| Crystal | Space group | System | Method | Remark | Result | experimental value |
|---|---|---|---|---|---|---|
| monoclinic Ru2Hf2C3 | C2/m, No. 12 | under uniaxial strain of +2.25% in the [001] direction | DFT-r2SCAN | - | a-axis lattice constant 10.59 Å; cell length b 3.211 Å; unit cell dimension c 5.459 Å; mass per unit volume 11.25 g/cm3; nearest-neighbor distance averaged over all atoms 2.126 Å; shortest Hf–neighbor distance in the first coordination shell 2.282 Å | - |
| monoclinic C16H10ZnN4S4 | C2, No. 5 | -1% biaxial strain parallel to (010) | r2SCAN+D3(BJ)-ATM | - | volume 12.0 Å³ per atom | - |
| trigonal Na3CrF6 | P-31c, No. 163 | - | DFT-r2SCAN | - | mass per unit volume 2.914 g/cm3; nearest-neighbor distance averaged over all atoms 2.016 Å; a-axis lattice constant 5.564 Å; unit cell dimension c 9.987 Å; mean first-shell distance at the F site 1.912 Å | - |
| rhombohedral V4TiC5 | R-3m, No. 166 | - | DFT-r2SCAN | - | a-axis lattice constant 2.955 Å; unit cell dimension c 36.19 Å; mass per unit volume 5.673 g/cm3; nearest-neighbor distance averaged over all atoms 2.079 Å; shortest Ti–neighbor distance in the first coordination shell 2.130 Å; maximum first-shell bond length around titanium 2.130 Å | - |
| B2 MgLa | Pm-3m | - | MACE-MPA-0 (machine-learned potential) | - | bulk modulus K 38 GPa | - |
| CuAlTiSe4 | I-4 | - | DFT-PBEsol | - | volume 23.3 Å³ per atom | - |
| tetragonal Sc5Ag4In | P4/mmm, No. 123 | - | SevenNet-l3i5 (machine-learned potential) | - | volume 21.0 Å³ per atom | - |
| orthorhombic ordered Sn0.25Ge0.75S | Pmmm, No. 47 | at 1.5 GPa | DFT (LDA) | - | calculated VBM–CBM gap 0.00 eV | Sn0.25Ge0.75S (Pnma): band gap 1.4 eV (nanostructure, diffuse reflectance) |
| monoclinic MgCu2ZnO4 | C2, No. 5 | - | SevenNet-l3i5 (machine-learned potential) | - | modulus of rigidity (Hill average) 28.02 GPa; Hill Young's modulus EH 77.92 GPa; highest Gamma-point phonon wavenumber of the calculated cell 528.3 cm^-1; energy difference ΔE with respect to the Pmm2 arrangement having 100% dissimilar-atom pairs 15.23 meV per atom; ν (Hill average) 0.390; polycrystalline P-wave velocity 5.524 km s⁻¹ | - |
| tetragonal Mn2AgSnS4 | I-4, No. 82 | - | MACE-MPA-0 (machine-learned potential) | - | wavenumber of the lowest-lying optical phonon at the Brillouin zone centre (negative if imaginary) 44.63 cm^-1 | - |
| Ti5Co2 | C2/c | +1% uniaxial strain along [010] | HSE12s | - | calculated VBM–CBM gap 0.00 eV | - |
| orthorhombic Pt3AgCu2Al2 | Pmmm, No. 47 | - | EAM (force field) | doubtful: it relaxed to a cell whose proportions differ from the given one's by over 8%; without LO-TO splitting | highest-frequency Γ mode without LO–TO splitting 299 cm^-1 | - |
| RuCo2CuRh2Al6 | Pmm2 | - | DFT-r2SCAN | - | mass per unit volume 7.158 g/cm3; nearest-neighbor distance averaged over all atoms 2.503 Å; a-axis lattice constant 2.968 Å; cell length b 5.862 Å; unit cell dimension c 8.668 Å; ⟨d⟩ from the Cu site to its 14 NNs 2.738 Å | - |
| fcc Ar | Fm-3m | - | HSE06+D3 | doubtful: two programs disagree under rVV10 | volume 42.7 Å³ per atom | - |
| triclinic C14H4S12 | P-1, No. 2 | +1.2% biaxial strain parallel to (010) | N12-SX | - | calculated direct band gap 2.137 eV | - |
| orthorhombic SeO2 | P2_12_12_1, No. 19 | - | MGGAC | doubtful | me* 1.34 m0 | - |
| tetragonal MnFeCoNi | I-4m2, No. 119 | at 6 GPa | MACE-MPA-0 (machine-learned potential) | - | volume 11.0 Å³ per atom | - |
| ScTiCu | Cmmm | - | optB88-vdW | doubtful: it includes the strain energy of another functional's geometry | formation energy from the elements -0.07 eV per atom | - |
| tetragonal SrCoCdGa2 | P4/mmm, No. 123 | - | DFT (LDA) | - | volume 20.1 Å³ per atom | - |
| triclinic C6Br8O4 | P-1, No. 2 | at 3 GPa | HSE06+D3 | - | calculated VBM–CBM gap 3.04 eV | - |
| tetragonal AuGaS2 | I-42d, No. 122 | - | DFT-r2SCAN | without LO-TO splitting | highest-frequency Γ mode without LO–TO splitting 364 cm^-1 | - |
| orthorhombic RhNiPd4 | Amm2, No. 38 | - | vdW-DF2 | - | volume 16.1 Å³ per atom | - |
| C3Si7 | Cm | - | DFT-r2SCAN | - | volume 13.6 Å³ per atom | - |
| orthorhombic FeSeO4 | Cmcm, No. 63 | - | DFT-PBEsol | not the ground state | density of states within about 0.4 eV of the Fermi energy 0.431 states/eV per atom; spin polarisation in the vicinity of the Fermi level -78.23 %; maximum site-projected spin moment 1.637 μB | - |
| monoclinic Cd3Hg3SSe5 | Cm, No. 8 | - | Stillinger-Weber (force field) | - | bulk modulus K 54 GPa | - |
| Ni2Mo2AgCu3 | P4mm | on the lattice of Ti2Mo2AgCu3 | SG4 | - | density of states within about 0.2 eV of the Fermi energy 1.050 states/eV per atom | - |
| CsPbH | P21/m | - | DFT-r2SCAN | - | calculated direct band gap 0.542 eV | - |
| cubic BaSrCrNbO6 | F-43m, No. 216 | (111)-layered antiferromagnetic order | DFT-r2SCAN | - | total magnetic moment per atom 0.00 μ_B/atom | - |
| tetragonal La2Ga2In2O | I4/mmm, No. 139 | - | DFT-PBEsol | - | calculated VBM–CBM gap 0.00 eV | - |
| rhombohedral SbInF6 | R-3, No. 148 | - | SCAN | doubtful: it includes the strain energy of another functional's geometry | formation energy from the elements -2.54 eV per atom | - |
| monoclinic C30H18 | P2_1/c, No. 14 | - | MS1 | - | mh* (harmonic average over directions) 1.518 m0 | - |
| cubic Re3Si | Fm-3m, No. 225 | - | MACE-MPA-0 (machine-learned potential) | - | modulus of rigidity (Hill average) 69.02 GPa; Hill Young's modulus EH 195.6 GPa; c11 437.1 GPa; c12 371.4 GPa; c44 112.9 GPa; ν (Hill average) 0.417 | - |